DFT-PBEsol gives neutral O_i in triclinic ordered CdSe0.5Te0.5 (space group #1) (24-atom cell) a maximum change in position of a host atom of 0.844 Å.

DFT-PBEsol gives a double perovskite ReBa2LiO6(110) slab (space group #225) (8.6 Å film) a γ_surf of 0.65 J m-2.

MACE-MPA-0 (machine-learned potential) predicts that a rhombohedral Nb2CN(11-20) slab (space group #166) (4.7 Å film) has a γ_surf of 2.46 J m-2.

DFT-PBE gives a cubic FeRu(110) slab (space group #221) (6.3 Å film) an electronic DOS in a window of about ±0.2 eV centered on the Fermi energy of 1.405 states/eV per atom, a degree of spin polarisation around E_F of 8.59 % and a largest single-site spin moment (m_max) of 2.848 μB.

DFT (LDA) gives a NiAs-type chromium antimonide(11-20) slab (space group #194) (4.0 Å film) (remark: doubtful: it includes the strain energy of another functional's geometry) a γ_surf of 1.03 J m-2.

DFT-PBEsol predicts that the (001) surface of CsI (space group Fm-3m) (3.8 Å film) has a computed band gap of 3.93 eV. Measurements on bulk CsI (Pm-3m) find a band gap of 6.2 eV.

r²SCAN+rVV10+SOC predicts that Pb substituting for Ba in BaSrIn2O5 (space group Cc) (1 in 4) (remark: doubtful: it includes the strain energy of another functional's geometry) has a substitution energy E_sub of 4.51 eV.

MACE-MPA-0 (machine-learned potential) predicts that monoclinic Zr4Hf4SiCN6 (space group #10) has a heat of formation of -1.42 eV atom⁻¹.